Computed values

With LDA, we obtain for hcp Mg [P6₃/mmc] a density of states within about 0.2 eV of the Fermi level of 0.433 states/eV per atom, a Drude plasma energy (mean over directions) of 7.921 eV, a Drude plasma energy (in the basal plane) of 7.759 eV, a Drude plasma energy (along c) of 8.235 eV, a resistivity times mean free path, ρλ (mean over directions) of 9.160 10⁻¹⁶ Ω m² and a resistivity times mean free path, ρλ (in the basal plane) of 9.350 10⁻¹⁶ Ω m².

With r²SCAN, we obtain for trigonal Mg₃Sb₂ (under biaxial strain of -1.5% in the (0001) plane) a strain normal to the (0001) plane of 0.761 %.

Measurements on unstrained Li (Im-3m) find a resistivity of 8.55 μΩ cm (DC). Measurements on unstrained Li (phase not stated) find an electron–phonon coupling constant of 0.41 (empirical, from tunnelling, Tc and specific heat). With r²SCAN, we obtain for hcp Li (+3% [0001] uniaxial strain) a resistivity from phonons at 300 K (in the basal plane) of 8.401 μΩ cm, a resistivity from phonons at 300 K (along c) of 9.376 μΩ cm, an electron-phonon coupling constant λ of 0.341 and an electrons' mean free path at 300 K of 12.22 nm.

With PBEsol, we obtain for CHfW [P3m1] an elastic Debye temperature of 383.0 K.

Calculations on PtRuSi₂Ti [I4̄m2] with PBEsol yield a density of 8.905 g/cm³, a mean distance to the nearest neighbour of 2.441 Å, a lattice constant a of 3.904 Å, a lattice constant c of 9.794 Å and a mean distance from the Ti site to its 16 nearest neighbours of 3.057 Å.

With PBEsol, we obtain for Cl₃Cs₂Rb [P3̄m1] a transverse speed of sound in a polycrystal of 1.646 km/s and an elastic Debye temperature of 170.9 K.

Calculations on BrCa₂P [R3̄m] (with the lattice vectors of Ca₂PI) with HSE06@PBE yield a theoretical smallest direct gap of 2.565 eV.

In the lab, SeZn (cubic, F-43m) at ambient pressure shows a band gap of 2.6 eV. With HSE06@PBE, we obtain for cubic SeZn (at a pressure of 0.5 GPa) a theoretical smallest direct gap of 2.406 eV.

Calculations on rock-salt MgO (under biaxial strain of -2.4% in the (001) plane) with r2SCAN+D3(BJ) yield an energy relative to the unstrained cell of 14.14 meV/atom and a mean in-plane stress, positive in tension of -10.66 GPa.

With Vashishta (force field), we obtain for zinc-blende InP [F-43m] (+2% uniaxial strain along [111], other dimensions held) a lowest optical phonon at the zone centre (negative if imaginary) of 301.5 cm⁻¹.

With MACE-MPA-0 (machine-learned potential), we obtain for GeMoTi [R3m] (remark: doubtful: it relaxed to a cell whose proportions differ from the given one's by over 8%) a volume of 16.0 Å³/atom.

Calculations on AgMo₃ [P4/mmm] with r2SCAN+SOC (remark: doubtful: it includes the strain energy of another functional's geometry) yield a formation energy of 0.43 eV/atom.

Calculations on half-Heusler ScNiSb [F-43m] (+2.4% uniaxial strain along [001], other dimensions held) with PBEsol yield an energy relative to the unstrained cell of 6.522 meV/atom and a uniaxial stress, positive in tension of 4.746 GPa.

With MACE-MPA-0 (machine-learned potential), we obtain for kotulskite (PdTe) [P6₃/mmc] (under biaxial strain of -1.5% in the (0001) plane) an energy relative to the unstrained cell of 2.897 meV/atom and a mean in-plane stress, positive in tension of -1.349 GPa.

As measured, BN (F-43m) has a volume of 5.91 Å³/atom (diffraction). With PBEsol+D3(BJ), we obtain for BN [F-43m] a volume of 5.9 Å³/atom.

Calculations on Nowotny–Juza AsLiMg (at a pressure of 10 GPa) with LDA+SOC yield a hole mass (harmonic mean over directions) of 0.306 m_e.

Calculations on MoPd₃ [I4/mmm] with PBE yield a formation energy of -0.06 eV/atom.

As measured, WN (P-6m2) has a bulk modulus of 383 GPa. With PBE, we obtain for δ-WN [P-6m2] a bulk modulus of 376 GPa.

As measured, unstrained C2Sr (I4/mmm) has a volume of 19.09 Å³/atom (diffraction). With PBEsol, we obtain for tetragonal C₂Sr [I4/mmm] (-1% [110] uniaxial strain) a volume of 18.3 Å³/atom.

In experiments on CdTe (F-43m), the volume is 34.01 Å³/atom (diffraction). Calculations on hexagonal CdTe with PBEsol yield a volume of 34.4 Å³/atom.

In the lab, Zr (P63/mmc) shows a volume of 23.28 Å³/atom (diffraction). Calculations on alpha-Zr [P6₃/mmc] with PBE yield a volume of 23.4 Å³/atom.

Experiment gives unstrained La2O3 (P-3m1) a highest zone-centre phonon of 408 cm⁻¹ (single crystal, Raman spectroscopy). With PBEsol, we obtain for hexagonal La₂O₃ (under biaxial strain of -2.4% in the (0001) plane) (remark: without LO-TO splitting) a highest zone-center phonon frequency of 445 cm-1.

Calculations on alpha-Li₂O (shear strain of +2.25% between the [001] and [110] directions) with PBE yield an energy relative to the unstrained cell of 0.725 meV/atom and a shear stress of 1.268 GPa.

Calculations on 2H-S₂Sn [P3̄m1] (under biaxial strain of -0.8% in the (0001) plane) with PBE+D3 yield an energy relative to the unstrained cell of 1.325 meV/atom and a mean in-plane stress, positive in tension of -1.141 GPa.

Calculations on rutile IrO₂ (under biaxial strain of +1.2% in the (001) plane) with PBEsol yield a strain normal to the (001) plane of -0.785 %.

With PBEsol, we obtain for B2 CoGa a phonon-limited resistivity at 300 K of 7.5 μΩ cm.

With PBE, we obtain for rock-salt CNb (under biaxial strain of +2% in the (001) plane) a density of states within about 0.2 eV of the Fermi level of 0.387 states/eV per atom, a mean Fermi velocity of 7.783 10⁵ m/s, a Drude plasma energy (mean over directions) of 7.257 eV, a Drude plasma energy (in the basal plane) of 7.214 eV, a Drude plasma energy (along c) of 7.342 eV and a resistivity times mean free path, ρλ (mean over directions) of 7.349 10⁻¹⁶ Ω m².

With PBEsol, we obtain for CN₂Nb₂V [I4/mmm] an elastic constant C33 of 389.7 GPa, an elastic constant C44 of 115.1 GPa, a Drude plasma energy (mean over directions) of 7.454 eV, a Drude plasma energy (in the basal plane) of 8.393 eV, a Drude plasma energy (along c) of 5.078 eV and a resistivity times mean free path, ρλ (mean over directions) of 5.618 10⁻¹⁶ Ω m².

In the lab, unstrained F3KMg (Pm-3m) shows a thermal conductivity of 10 W/(m K) (295 K). Calculations on perovskite F₃KMg (under biaxial strain of +0.8% in the (001) plane) with PBEsol yield a lowest optical phonon at the zone centre (negative if imaginary) of 137.8 cm⁻¹, a mean lattice thermal conductivity at 300 K of 5.676 W/(m K), a lattice thermal conductivity across the c axis at 300 K of 5.471 W/(m K), a lattice thermal conductivity along the c axis at 300 K of 6.086 W/(m K) and a mean lattice thermal conductivity at 300 K with a single isotope of each element of 5.723 W/(m K).

Calculations on Ti2AlC MAX phase [P63/mmc] (-1.5% biaxial strain in the (0001) plane) with PBEsol yield a density of states within about 0.2 eV of the Fermi level of 0.356 states/eV per atom, an energy relative to the unstrained cell of 7.071 meV/atom and a mean in-plane stress, positive in tension of -5.649 GPa.

Calculations on B6O [R-3m] (-3% biaxial strain in the (0001) plane) with PBEsol yield a mean electron effective mass of 0.33 m_e.

With r²SCAN, we obtain for CuTa₂W [P4/mmm] (remark: without LO-TO splitting) a highest zone-center phonon frequency of 197 cm-1.